crystal & symmetry & case & functional & average volume per atom [Å³/atom] & measured \\
\hline
boron nitride (BN) & No. 187 & P = 2 GPa & GFN1-xTB (tight binding) & 8.4 & BN (F-43m) at ambient pressure: volume = 5.91 Å³/atom (diffraction) \\
Mg2TiSiO6 & No. 146 & -2% [1-100] uniaxial strain & PET-MAD-S 1.6 (machine-learned potential) & 9.4 & - \\
hafnium zirconate (HfZrO4) & No. 59 & +0.5% [100] uniaxial strain & SevenNet-0 (machine-learned potential) & 11.5 & - \\
Ti3NiSi8 & Pm-3m & - & PET-OMat-S (machine-learned potential) & 16.4 & - \\
Ti3WSi4 & No. 47 & - & PET-OMAD-S (machine-learned potential) & 14.3 & - \\
Pt3Ge & No. 12 & P = 12 GPa & DFT (PBE) & 15.0 & - \\
InAl & No. 65 & - & DFT (PBE) & 22.2 & - \\
AuSbS2 & No. 166 & - & DFT (PBE) & 21.1 & - \\
CsBa2AsBr2 & No. 187 & +1.5% equibiaxial strain in (0001) & PET-OMAD-S+D3(BJ) (machine-learned potential) & 38.5 & - \\
Ba3SnTi2O9 & No. 123 & -0.5% equibiaxial strain in (100) & CHGNet 0.3.0 (machine-learned potential) & 13.6 & - \\
In2Ga3N5 & R3m & -1.2% biaxial strain in the (0001) plane & SevenNet-0+D3(BJ) (machine-learned potential) & 12.9 & - \\
Ti3V3GeSi2 & P-62m & - & DFT (PBE) & 14.8 & - \\